DFT results

Formula; Space group; Case; Theory; Remark; Result; measured
WHf₂VO₈; No. 10; constrained to the WTi₂VO₈ lattice; r²SCAN; -; "D(E) averaged from about 0.4 eV below to about 0.4 eV above EF 0.308 states/eV per atom; degree of spin polarisation around EF 43.42 %; largest local magnetic moment (spin contribution) 1.712 μ_B"; -
tetragonal SFMO; No. 139; -; r²SCAN; -; "D(E) averaged from about 0.4 eV below to about 0.4 eV above EF 0.179 states/eV per atom; degree of spin polarisation around EF -98.33 %; largest local magnetic moment (spin contribution) 3.918 μ_B"; -
GeSi₃C₃; No. 160; under 10 GPa; GFN1-xTB (tight binding); -; D(E) averaged from about 0.4 eV below to about 0.4 eV above EF 0.206 states/eV per atom; -
Au₆Ge₅; No. 12; constrained to the Au₆Sn₅ lattice; PBEsol; -; D(E) averaged from about 0.4 eV below to about 0.4 eV above EF 0.415 states/eV per atom; -
Y₂ScZn₆Al₆; No. 69; uniaxially strained by +2.4% along [001]; BEEF-vdW; -; D(E) averaged from about 0.4 eV below to about 0.4 eV above EF 0.296 states/eV per atom; -
Ti3VSiC2; Cmcm; on the lattice of HfTi3SiC2; HSE06; -; D(E) averaged from about 0.4 eV below to about 0.4 eV above EF 0.298 states/eV per atom; -
PdPt₆Au₂In₃; No. 156; -; LDA; -; D(E) averaged from about 0.4 eV below to about 0.4 eV above EF 0.434 states/eV per atom; -
URuB4; Cmmm; +3% uniaxial strain along [001], other dimensions held; MS-B86bl; -; "D(E) averaged from about 0.4 eV below to about 0.4 eV above EF 0.968 states/eV per atom; E_strain 11.91 meV atom⁻¹; uniaxial tensile stress (negative in compression) 12.45 GPa"; -
Mg₆Zn₄CdSi; No. 65; -; r2SCAN+SOC; doubtful; D(E) averaged from about 0.4 eV below to about 0.4 eV above EF 0.295 states/eV per atom; -
NpSi₃; No. 123; (001) in-plane biaxial strain of +2.4%; PBEsol; -; "D(E) averaged from about 0.4 eV below to about 0.4 eV above EF 1.156 states/eV per atom; largest local magnetic moment (spin contribution) 2.561 μ_B; E_strain 14.92 meV atom⁻¹; average in-plane stress (tensile positive) 6.047 GPa"; -
LaCoGe; No. 129; AFM, alternating (001) planes; PBEsol; -; "D(E) averaged from about 0.4 eV below to about 0.4 eV above EF 0.776 states/eV per atom; largest local magnetic moment (spin contribution) 0.473 μ_B; total energy with respect to the ferromagnetically initialised solution 1.69 meV per Co atom"; -
HfFe2Pd9; P4/mmm; +2% biaxial strain in the (110) plane; mTASK; -; "D(E) averaged from about 0.4 eV below to about 0.4 eV above EF 0.478 states/eV per atom; degree of spin polarisation around EF -21.55 %; largest local magnetic moment (spin contribution) 3.802 μ_B"; -
Co; Fm-3m; spins up-up-down-down; PBEsol; -; "D(E) averaged from about 0.4 eV below to about 0.4 eV above EF 2.370 states/eV per atom; largest local magnetic moment (spin contribution) 0.000 μ_B"; Co (cubic close-packed (fcc), nanocrystalline, Fm-3m): ordered moment 1.8 μB (film, 21.6 nm, for Co, 300 K, SQUID magnetometry)
ZnPtAg₃; No. 8; -; HSE06; -; D(E) averaged from about 0.4 eV below to about 0.4 eV above EF 0.258 states/eV per atom; -
Rh3Ni3Ru2Al8; P4/mmm; P4/mmm order with 67% unlike pairs; HSE06; -; D(E) averaged from about 0.4 eV below to about 0.4 eV above EF 0.268 states/eV per atom; -
YFe₄Cu₃O₁₂; No. 204; ↑↑ spin arrangement; PBEsol; -; "D(E) averaged from about 0.4 eV below to about 0.4 eV above EF 0.652 states/eV per atom; degree of spin polarisation around EF -26.84 %; largest local magnetic moment (spin contribution) 1.555 μ_B"; -
NbMn₈Co₃; No. 156; -; PBEsol; -; "D(E) averaged from about 0.4 eV below to about 0.4 eV above EF 1.310 states/eV per atom; degree of spin polarisation around EF 5.47 %; largest local magnetic moment (spin contribution) 1.329 μ_B"; -
CoRh₃Cu₄Al₈; No. 44; -; r²SCAN; -; D(E) averaged from about 0.4 eV below to about 0.4 eV above EF 0.121 states/eV per atom; -
W₆Cu₇; No. 166; -; PBEsol; -; "D(E) averaged from about 0.4 eV below to about 0.4 eV above EF 0.720 states/eV per atom; shear modulus (VRH average) 86.45 GPa; isotropic Young's modulus in the Voigt–Reuss–Hill (VRH) scheme 233.7 GPa; C11 363.1 GPa; C12 242.9 GPa; C13 171.2 GPa"; -
ZrRe₃S₅Te₃; No. 156; -; r2SCAN+D3(BJ); -; D(E) averaged from about 0.4 eV below to about 0.4 eV above EF 0.764 states/eV per atom; -
RaSrCaFeS₆; No. 216; non-spin-polarized; r²SCAN; -; D(E) averaged from about 0.4 eV below to about 0.4 eV above EF 1.177 states/eV per atom; -
Pt₄SSe₆Te; No. 156; -; r2SCAN+SOC; -; D(E) averaged from about 0.4 eV below to about 0.4 eV above EF 0.257 states/eV per atom; -
chromium nitride; No. 186; -; r²SCAN; -; "D(E) averaged from about 0.4 eV below to about 0.4 eV above EF 0.599 states/eV per atom; relative energy E_rel (reference: P63/mmc structure) -13.10 meV atom⁻¹"; -
NiPt; No. 51; under 9 GPa; PBEsol; -; "D(E) averaged from about 0.4 eV below to about 0.4 eV above EF 1.603 states/eV per atom; degree of spin polarisation around EF -33.22 %; largest local magnetic moment (spin contribution) 0.630 μ_B"; Ni0.5Pt0.5 (alloy, Fm-3m) at ambient pressure: ordered moment 0.28 μB (for Ni, magnetic diffuse neutron scattering)
Te₃As₄; No. 166; uniaxially strained by +3% along [0001]; HSE06+D3(BJ); doubtful: the k-mesh, or the interpolation on it, may be too coarse; D(E) averaged from about 0.4 eV below to about 0.4 eV above EF 0.155 states/eV per atom; -
NbVReMoB₄; No. 38; under biaxial strain of +1% in the (100) plane, other dimensions fixed; rMS-RPBEl; -; D(E) averaged from about 0.4 eV below to about 0.4 eV above EF 0.438 states/eV per atom; -
Ir₆LiAl₅; No. 65; uniaxially strained by +1% along [001]; r²SCAN; -; "D(E) averaged from about 0.4 eV below to about 0.4 eV above EF 0.184 states/eV per atom; uniaxial tensile stress (negative in compression) 3.340 GPa"; -
Ni₄Au₂CuAgPb₈; No. 12; -; HSE06; -; D(E) averaged from about 0.4 eV below to about 0.4 eV above EF 0.440 states/eV per atom; -
Sc₄TiMnPt₆; No. 164; constrained to the Sc₄TiMnNi₆ lattice; PBEsol; -; "D(E) averaged from about 0.4 eV below to about 0.4 eV above EF 0.707 states/eV per atom; degree of spin polarisation around EF -1.43 %; largest local magnetic moment (spin contribution) 2.260 μ_B"; -
TaNb₇N₄; No. 156; -; r2SCAN+SOC; -; D(E) averaged from about 0.4 eV below to about 0.4 eV above EF 0.434 states/eV per atom; -
AgIn₅; No. 140; under 1 GPa; HSE12; doubtful; D(E) averaged from about 0.4 eV below to about 0.4 eV above EF 0.299 states/eV per atom; -
Fe₁₄CoNi; No. 139; (001) in-plane biaxial strain of +1%; PBEsol; -; "D(E) averaged from about 0.4 eV below to about 0.4 eV above EF 0.927 states/eV per atom; degree of spin polarisation around EF 4.52 %; largest local magnetic moment (spin contribution) 2.438 μ_B; E_strain 1.532 meV atom⁻¹; average in-plane stress (tensile positive) 2.605 GPa"; -